Computed values

According to r2SCAN+U+rVV10, PbMnZrO5 (P3m1) (remark: the magnetic order is undecided) has a largest atomic moment of 2.58 μB, a magnetisation of 0.00 T, a size of the spin polarisation at Fermi level of 0.00 % and a lead of parallel spins over the best other order of -7 meV per magnetic atom.

According to r2SCAN meta-GGA, L12 Fe3Ga has a largest atomic moment of 2.60 μB, a magnetisation of 1.75 T, a size of the spin polarisation at Fermi level of 48 % and a lead of parallel spins over the best other order of 155 meV per magnetic atom. In experiments on Fe3Ga (Fm-3m), the ordered moment is 2.5 μB (for Fe).

According to r2SCAN meta-GGA, Co3ZnGa3 (Pmm2) has a largest atomic moment of 1.07 μB, a magnetisation of 0.01 T and a size of the spin polarisation at Fermi level of 1 %.

At the r2SCAN meta-GGA level, Mn2Rh2C (P4/mmm) shows a largest atomic moment of 4.29 μB, a magnetisation of 0.00 T, a size of the spin polarisation at Fermi level of 0.00 % and a lead of parallel spins over the best other order of -146 meV per magnetic atom.

At the r2SCAN meta-GGA level, La5YGe4 (P312) (remark: the magnetic order is undecided) shows a largest atomic moment of 0.18 μB, a magnetisation of 0.06 T and a size of the spin polarisation at Fermi level of 36 %.

At the r2SCAN+U+rVV10 level, (H3O)Fe2O(AsF6)4F (Pmc21) shows a largest atomic moment of 3.78 μB, a magnetisation of 0.00 T and a lead of parallel spins over the best other order of -171 meV per magnetic atom.

At the r2SCAN+rVV10 level, RuTa2O7 (P21/c) shows a largest atomic moment of 0.94 μB, a magnetisation of 0.00 T and a lead of parallel spins over the best other order of -68 meV per magnetic atom.

According to r2SCAN meta-GGA, Cd3Cr9S16 (P-4m2) has a largest atomic moment of 3.25 μB, a magnetisation of 0.61 T and a lead of parallel spins over the best other order of 11.5 meV per magnetic atom.

According to r2SCAN+U+rVV10, CuCoAsO5 (P21/c) (remark: the magnetic order is undecided) has a largest atomic moment of 0.62 μB, a magnetisation of 0.00 T and a lead of parallel spins over the best other order of -21 meV per magnetic atom.

According to r2SCAN meta-GGA, CrFeGe (P4/nmm) has a largest atomic moment of 3.24 μB, a magnetisation of 0.00 T, a size of the spin polarisation at Fermi level of 0.00 % and a lead of parallel spins over the best other order of -62 meV per magnetic atom.

At the DFT (PBEsol) level, NbFeB2 (Amm2) shows a largest atomic moment of 1.64 μB, a magnetisation of 0.52 T, a size of the spin polarisation at Fermi level of 29 % and a lead of parallel spins over the best other order of 14 meV per magnetic atom.

According to BEEF-vdW, ScMo(BO3)2 (C2/c) has a largest atomic moment of 1.80 μB, a magnetisation of 0.00 T and a lead of parallel spins over the best other order of -20 meV per magnetic atom.

According to r2SCAN meta-GGA, MnIrB (Amm2) has a largest atomic moment of 3.58 μB, a magnetisation of 0.14 T, a size of the spin polarisation at Fermi level of 9 % and a lead of parallel spins over the best other order of -103 meV per magnetic atom.

According to r2SCAN+U, Mg11Ti4O16 (C2) has a largest atomic moment of 0.99 μB, a magnetisation of 0.00 T and a lead of parallel spins over the best other order of -18 meV per magnetic atom.

At the r2SCAN meta-GGA level, ScW2N5 (P-3) (remark: the magnetic order is undecided) shows a largest atomic moment of 0.19 μB, a magnetisation of 0.04 T, a size of the spin polarisation at Fermi level of 30 % and a lead of parallel spins over the best other order of 0.0 meV per magnetic atom.

At the r2SCAN+rVV10 level, ZnRuF7 (C2221) shows a largest atomic moment of 1.54 μB, a magnetisation of 0.00 T and a lead of parallel spins over the best other order of -3 meV per magnetic atom.